DFT results

formula, space group, lab value, theory, result
Cr3F8, No. 6, -, r2SCAN+U, V/N 14 A^3/atom
BiPO4, I41/a, BiPO4 (P21/m): volume 13.44 Å³/atom (diffraction), r2SCAN, V/N 12 A^3/atom
elpasolite K2NaScF6, Fm-3m, -, HSE06, calculated E_g 9.3 eV
CoOsO4, No. 82, -, PBE, crystal density 4.37 g/cc; decomposition energy (negative if stable) 163 meV per atom; atomisation energy per atom 5.15 eV/atom; DOS at E_F 0.33 per eV per atom
GdYGa2Al2, No. 187, -, r2SCAN, ΔH_f -0.6 eV/atom
Na2CuFeO4, No. 82, -, r2SCAN+U, ΔH_f -1.4 eV/atom
sodium hexachlorotitanate(III), No. 14, -, r2SCAN, total magnetic moment per atom 0.1 μB per atom
CsTiTaO5, No. 12, -, r2SCAN, total magnetic moment per atom 0.0 μB per atom